Simulation summary

Ni<sub>4</sub>Rh<sub>5</sub>Cu (space group P4/mmm, tetragonal) by MACE-MPA-0 (machine-learned potential) => formation energy 0.1 eV/atom
VTiTaB<sub>3</sub> (space group Imm2, orthorhombic) by PBEsol => formation energy -0.5 eV/atom
Ba<sub>3</sub>Sr<sub>5</sub>Ti<sub>8</sub>O<sub>24</sub> (space group P4/mmm, tetragonal), -1.5% equibiaxial strain in (110) by PET-OMat-S+D3(BJ) (machine-learned potential) => energy relative to the unstrained cell 6.381 meV/atom, mean in-plane stress, positive in tension -5.732 GPa
Pb<sub>2</sub>MgSTeSe (space group Cm, monoclinic) by MACE-MPA-0 (machine-learned potential) => bulk modulus 35 GPa
hexagonal beta-CuCNS, uniaxial [1-100] strain of -0.8% by PBEsol => lowest optical phonon at the zone centre (negative if imaginary) 17.68 cm⁻¹, mean electronic relative permittivity 4.998, long-wavelength refractive index (mean over directions) 2.236
Hf2Si (space group I4/mcm), +1.5% uniaxial strain along [100] by HSE06 => calculated band gap 0.0 eV
NiCo6Ge (space group P-6m2) by HISS => calculated band gap 0.0 eV
ZnAl<sub>2</sub>Te<sub>4</sub> (space group P-42m, tetragonal) by HSE06 => calculated smallest direct gap 2.354 eV, shear modulus (Hill average) 22.31 GPa, Young's modulus (Hill average) 55.60 GPa, elastic constant C11 56.75 GPa, elastic constant C12 32.13 GPa, elastic constant C13 24.42 GPa
Nb3TeSe (space group Cmcm) by rev-vdW-DF2 => volume 21 Å³/atom
BaCaCu<sub>8</sub>P<sub>4</sub> (space group C2/m, monoclinic), biaxially strained by +1.5% in the (100) plane, cell otherwise fixed by r2SCAN => mean distance to the nearest neighbour 2.433 Å, shortest distance from Ba to its first shell of neighbours 3.325 Å, longest distance from Ba to its first shell of neighbours 3.585 Å
YPdAl<sub>5</sub> (space group P4/mmm, tetragonal) by HSE06 => calculated band gap 0.0 eV
Sc<sub>2</sub>RhCu (space group Fm-3m, cubic) by PET-OMAD-S (machine-learned potential) => bulk modulus 115 GPa
AgCu<sub>3</sub>Zn<sub>4</sub> (space group P4/mmm, tetragonal), uniaxial [001] strain of -1.5% by r2SCAN (remark: doubtful: the k-mesh, or the interpolation on it, may be too coarse) => energy relative to the unstrained cell 0.701 meV/atom, uniaxial stress, positive in tension -0.943 GPa
Cu<sub>4</sub>N (space group Pm-3m, cubic), in the unit cell of Co<sub>4</sub>N by MACE-MPA-0 (machine-learned potential) => shear modulus (Hill average) 82.42 GPa, Young's modulus (Hill average) 223.4 GPa, elastic constant C11 440.7 GPa, elastic constant C12 165.8 GPa, elastic constant C44 57.76 GPa, Poisson's ratio (Hill average) 0.355
HfPd2In (space group P4/mmm), +1.5% uniaxial strain along [100] by HSE06 => volume 18 Å³/atom
Ca<sub>7</sub>Bi<sub>3</sub>O<sub>2</sub> (space group I4/mmm, tetragonal) by r2SCAN (remark: without LO-TO splitting) => highest zone-center phonon frequency 324 cm-1
Ti8SiC3 (space group R-3m) by r²SCAN+rVV10 => density of states within about 0.4 eV of the Fermi level 0.657 states/eV per atom
Mg<sub>2</sub>Hg<sub>3</sub>ZnS<sub>6</sub> (space group P3m1, trigonal) by EV93 => hole mass (harmonic mean over directions) 0.470 m_e
Co<sub>2</sub>PtNi (space group P4/mmm, tetragonal) by MACE-MPA-0 (machine-learned potential) => volume 12 Å³/atom
LaAuOS (space group Cmme) by BLYP (remark: doubtful: it includes the strain energy of another functional's geometry) => formation energy -2.0 eV/atom
trigonal La2AsBr2 (space group P-3m1) by SG4 => density of states within about 0.2 eV of the Fermi level 0.363 states/eV per atom
MnNiSn (space group P63/mmc), on the lattice of MnNiGe by r²SCAN-L => net magnetic moment 0.9 μB/atom
MnTcF<sub>6</sub> (space group Fm-3m, cubic), ferromagnetic (001) planes stacked antiferromagnetically by WC => largest spin moment on one atom 4.499 μB
Ti5Te4 (space group I4/m), +1.6% biaxial strain in the (100) plane by PBEsol => density of states within about 0.2 eV of the Fermi level 0.753 states/eV per atom, energy relative to the unstrained cell 3.242 meV/atom, mean in-plane stress, positive in tension 1.671 GPa
Ni<sub>5</sub>In<sub>3</sub> (space group Cmmm, orthorhombic) by HSE06 (remark: doubtful: the k-mesh, or the interpolation on it, may be too coarse) => density of states within about 0.2 eV of the Fermi level 0.416 states/eV per atom
Mg<sub>4</sub>Mo<sub>2</sub>N (space group I4/mmm, tetragonal) by PBEsol => calculated band gap 0.0 eV
ZrScCu (space group P4/nmm) by r2SCAN => formation energy -0.1 eV/atom
Fe<sub>3</sub>MnPtNi<sub>7</sub> (space group Pmmm, orthorhombic) by r2SCAN => formation energy -0.2 eV/atom
zinc-blende HfN by LDA => calculated band gap 0.0 eV; vs experiment: HfN (Fm-3m): band gap 0 eV (a metal, no gap)
L10 NbIr by mBEEF => volume 15 Å³/atom; vs experiment: volume 15.65 Å³/atom (diffraction)
Ru<sub>2</sub>Cu<sub>7</sub>Al<sub>3</sub> (space group I-4m2, tetragonal) by PET-OMat-S (machine-learned potential) => volume 13 Å³/atom
Ba<sub>2</sub>TlO<sub>3</sub>F (space group P4/nmm, tetragonal) by PBEsol => volume 18 Å³/atom